According to GGA-PBE, the Ru(0 0 1) surface (space group Fm-3m, #225) (t_film = 3.8 Å) has a density of states within about 0.2 eV of the Fermi level of 1.898 states/eV per atom.
At the GGA-PBEsol level, a (110)-cut slab of LiAg (ca. 13 Å thick, outermost lithium exchanged for hafnium) shows a calculated band gap of 0.00 eV.
According to SevenNet-0 (machine-learned potential), the neutral arsenic vacancy (site 4 of 4) in Ba2As2Se5 (space group P21, #4) (36-atom cell, μi = μi(pure element)) has a defect formation energy of 0.75 eV.
At the GGA-PBEsol level, a neutral O vacancy in CdZnO2 (space group P-4m2) (under -2.4% of biaxial strain in the (001) plane (on the ordered crystal's own axes), 32-atom cell, from the pure elements) shows a defect formation energy of 2.74 eV.
According to HSE06@PBE, the GaAs(1 1 0) surface (t_film = 18.3 Å) has an ionization energy of 5.24 eV. Experimentally, it has an ionisation energy of 5.47 eV ((110) face).
According to optB86b-vdW, the cristobalite-like GeSe2(1 1 0) surface (space group I-42d, #122) (t_film = 6.1 Å) has a calculated smallest direct gap of 1.454 eV. As measured, bulk GeSe2 (P21/c) has a band gap of 2.5 eV (crystalline).
According to MACE-MPA-0 (machine-learned potential), Cs2AuCuO2 (space group C2/m) has a volume of 29.1 Å³/atom.
According to GGA-PBE, the Sr2ZrTiO6(1 0 0) surface (space group I4/m, #87) (t_film = 8.5 Å) has a surface energy of 0.98 J/m2.
At the GGA-PBE level, a sheet of 2H-TaS2 (space group P63/mmc) (1 layer) shows a density of states within about 0.2 eV of the Fermi level of 0.738 states/eV per atom.
According to rSCAN, a neutral Ge vacancy (next to 4 Si) in Si4Ge3Sn (space group P3m1) (32-atom cell) has a density of states within about 0.4 eV of the Fermi level of 0.177 states/eV per atom.
At the rSCAN level, a (1 0 0)-oriented surface of rutile (TiO2) (t_film = 9.2 Å) (remark: doubtful: it includes the strain energy of another functional's geometry) shows a surface energy of 0.91 J/m2. When TiO2 (rutile, P42/mnm) is measured, the mean surface energy is 2.2 J/m² (calorimetry).
According to HSE, AlAs (space group C2/m, #12) has a calculated band gap of 0.70 eV. As measured, AlAs (F-43m) has a band gap of 2.16 eV.
At the HSE06@PBE level, a 2D slab of Zn2PI (space group R3m, #160) (1 ML) (remark: doubtful) shows an ionization energy of 5.06 eV.
According to WC, the SrGa2H2(11-20) surface (space group P-3m1, #164) (t_film = 8.9 Å) (remark: doubtful) has a density of states within about 0.2 eV of the Fermi level of 0.206 states/eV per atom.
According to DFT-LDA, a substitutional phosphorus impurity at the tellurium site in Cd3S2Te (space group P3m1, #156) (biaxially strained by -3% in the ordered crystal's own (0001) plane, 1 out of 4) has a lattice constant a of 4.100 Å, a lattice constant c of 10.55 Å, a mean distance from the doped site to its 4 nearest neighbours of 2.452 Å and a change in volume per atom of -1.470 %.
At the GGA-PBE level, A15 Mo3Ge (space group Pm-3n) shows a density of states within about 0.4 eV of the Fermi level of 0.524 states/eV per atom.
According to GGA-PBE, neutral gallium on the aluminum site in ordered TiGa0.5Al0.5 (space group Cmmm, #65) (32-atom supercell) has a mean outward shift of the defect site's first shell of neighbours of 0.000 Å and a largest shift of a host atom of 0.025 Å.
According to HSE06@PBE, a 2D slab of ordered SnSe0.25S1.75 (space group P3m1, #156) (1 ML) (remark: doubtful) has an ionization energy of 7.05 eV.
According to GGA-PBEsol, a substitutional nickel impurity at the cobalt site in CoP (space group Pnma, #62) (sublattice concentration 1/16) has a substitution energy of 0.59 eV.
According to GGA-PBE, a neutral Al vacancy in BAlPSb (space group Pmm2) (32-atom cell) has a mean outward shift of the defect site's first shell of neighbours of -0.187 Å and a largest shift of a host atom of 0.323 Å.
At the optB88-vdW level, a neutral Si-on-Ni antisite in NiSi (space group Pmmn) (32-atom cell) shows a density of states within about 0.4 eV of the Fermi level of 0.362 states/eV per atom.
At the GGA-PBEsol level, the (110) surface of GaAlN2 (space group P4/mmm) (12.4 Å film) shows a mean distance to the nearest neighbour of 2.049 Å, a distance between the film's outermost nuclei of 10.49 Å and a shortest distance between two atoms of 1.988 Å.
At the GGA-PBEsol level, a neutral interstitial nitrogen atom in Hf3Ge2 (space group P4/mbm, #127) (in the hafnium-rich limit, using a cell of 30 atoms) shows a defect formation energy of -2.59 eV.
According to GGA-PBEsol, the (100) surface of PbGeSSe (space group Pmn21) (6.0 Å film) (remark: doubtful: the cell's symmetry or starting geometry may have kept it from a lower structure) has an ionization energy of 4.48 eV.